First-principles data

rev-vdW-DF2 run on 1T-TiTe2, two-dimensional structure, 1 layer finished: work function φ = 5.00 eV; vs lab value: TiTe2 (1T-CdI2 type, P-3m1): work function = 5.5 eV ((001) face, very-low-energy electron diffraction)
DFT (PBE) run on YLuV2O8 in I-4, tetragonal finished: electron effective mass m* = 2.48 m₀
DFT-LDA run on monoclinic InSe finished: theoretical band gap Eg = 0.47 eV; vs lab value: InSe (γ): band gap = 1.25 eV (direct, bulk)
DFT (PBEsol) run on HfGeSi4N8 in I-4, tetragonal, neutral antisite Ge on the Si sublattice (Ge(Si)), 28-atom cell finished: theoretical largest energy gap near the Fermi level = 2.255 eV, theoretical gap between the highest occupied and lowest unoccupied levels = 2.255 eV
DFT (PBE) run on LaPt4In in I-4m2, tetragonal, neutral missing In atom (v(In)), under +1% of biaxial strain in the (001) plane, 24-atom cell finished: mean density of states in a window of roughly ±0.4 eV centred on EF = 0.429 states/eV per atom
DFT (PBE) run on MgHgSeTe(11-20) slab in R3m, rhombohedral, 4.4 Å film finished: VBM depth below vacuum = 5.59 eV
PBE+D3(BJ) run on Mg3Zn2O5 in R-3m, Al substituting for Zn, 1 in 8 finished: theoretical largest energy gap near the Fermi level = 2.478 eV, theoretical gap between the highest occupied and lowest unoccupied levels = 0.000 eV
DFT (PBEsol) run on In3NPAs(100) slab in Imm2, orthorhombic, 8.0 Å film finished: γ_surf = 0.61 J/m^2
vdW-DF run on cubic double perovskite Ba2CaMoO6(110) slab, 6.0 Å film (remark: doubtful: it includes the strain energy of another functional's geometry) finished: γ_surf = 1.06 J/m^2
revTPSS run on tetragonal ZrO2(100) slab, 5.4 Å film finished: E_vac − E_CBM = 2.12 eV; vs lab value: ZrO2 (phase not stated): electron affinity = 2.5 eV
DFT-LDA run on CuCrS2 in R3m finished: max. atomic spin moment ms = 2.823 Bohr magnetons; vs lab value: ordered moment = 2.37 μB (for Cr, by neutron diffraction)
MACE-MPA-0 (machine-learned potential) run on BaCaHfTiO6 in I-4, tetragonal finished: mixing energy relative to BaCaTi2O6 and BaCaHf2O6 in the I-42m structure = 6.046 meV atom⁻¹
DFT (PBEsol) run on ScTiN2 in P4/mmm (remark: doubtful: it includes the strain energy of another functional's geometry) finished: mixing energy relative to ScN and TiN in the Fm-3m structure = 23.92 meV atom⁻¹
DFT (PBE) run on Bi2Sb2As2Se2Te7, two-dimensional structure finished: average distance from each atom to its closest neighbor = 2.907 Å, thickness between the outermost atoms = 7.404 Å, a-axis lattice constant = 4.209 Å, unit-cell parameter b = 22.01 Å, mean nearest-neighbour (NN) distance of antimony for a coordination number of 6 = 3.035 Å, mean nearest-neighbour (NN) distance of arsenic for a coordination number of 6 = 2.945 Å
DFT (r2SCAN) run on PdNiGe2 in Pmn21 finished: average volume per atom = 14.8 Å³ per atom
MACE-MPA-0 (machine-learned potential) run on TaTi2C3 in Immm, orthorhombic finished: average volume per atom = 10.5 Å³ per atom
PET-OMAD-S (machine-learned potential) run on HfZr3N4 in Pm-3m, cubic finished: average volume per atom = 11.7 Å³ per atom
rev-vdW-DF2 run on WMoSeTe3 in P3m1, trigonal, Bi incorporated on the Mo sublattice (Bi(Mo)), 1 in 4 finished: a-axis lattice constant = 3.563 Å, unit-cell edge length c = 13.77 Å, mean dopant–neighbour distance over the 6 closest atoms = 2.934 Å, atomic volume change ΔΩ/Ω0 = 4.649 %
PBE+D3(BJ) run on Sn2NBr in Pmn2_1, orthorhombic finished: lowest optical-branch frequency at the BZ center (negative for an imaginary mode) = 46.87 cm⁻¹
DFT (PBE) run on PdNiSeTe in P3m1, (11-20) surface, 5.9 Å film finished: mean density of states in a window of roughly ±0.2 eV centred on EF = 0.592 states/eV per atom
HSE06@PBE run on CdZn2S2Se(100) slab in Imm2, orthorhombic, 5.9 Å film finished: theoretical band gap Eg = 2.92 eV
DFT (PBEsol) run on NaTlSb2Te4 in P-1, triclinic, neutral antisite Tl on the Te sublattice (Tl(Te)) (next to 2 Na, 3 Sb and 1 Tl), 32-atom cell (remark: doubtful) finished: cell spin magnetic moment = 0.190 Bohr magnetons, max. atomic spin moment ms = 0.015 Bohr magnetons
DFT-LDA run on W4Se5Te3 in P3m1, trigonal, I incorporated on the Te sublattice (I(Te)) (site 2 of 3), 1 in 9 (remark: doubtful) finished: cell spin magnetic moment = 0.164 Bohr magnetons, max. atomic spin moment ms = 0.031 Bohr magnetons
revPBE run on Sn3Si5 in P3m1, P substituting for Si (site 5 of 5), 20% P finished: mean density of states in a window of roughly ±0.4 eV centred on EF = 0.255 states/eV per atom
DFT (r2SCAN) run on CsCl-type CsH in Pm-3m, cubic finished: theoretical minimum direct band gap = 3.161 eV; vs lab value: CsH (Fm-3m): band gap = 4.4 eV (at zero pressure)
DFT (PBEsol) run on Ba2TaSnO6 in P4/mmm finished: elastic constant C33 = 213.2 GPa, elastic constant C44 = 66.97 GPa, Hill-averaged Poisson ratio = 0.254
DFT (PBE) run on Mo3Nb2VS12, two-dimensional structure finished: ΔE_mix vs. isostructural 2D MoVS4 and 2D MoNbS4 = 2.178 meV atom⁻¹
DFT (PBE) run on ZrSiO4(110) slab in I4_1/amd, tetragonal, 7.0 Å film finished: theoretical band gap Eg = 4.32 eV; vs lab value: bulk ZrSiO4 (I41/amd): band gap = 7.1 eV (estimate from synchrotron-excited luminescence spectra)
DFT-LDA run on YAlO3 in R32, rhombohedral finished: electron effective mass m* = 0.47 m₀
PW91 run on L12 LaTl3(111) slab, 5.5 Å film (remark: doubtful: it includes the strain energy of another functional's geometry) finished: γ_surf = 0.58 J/m^2
DFT (PBEsol) run on clinopyroxene MgGeO3 in C2/c finished: theoretical band gap Eg = 2.59 eV; vs lab value: MgGeO3 (Pbca): optical gap = 5.68 eV (polycrystal, 295 K, diffuse reflectance)
r2SCAN+D3(BJ) run on In3P2As(11-20) slab in P3m1, trigonal, 8.5 Å film finished: E_vac − E_CBM = 3.89 eV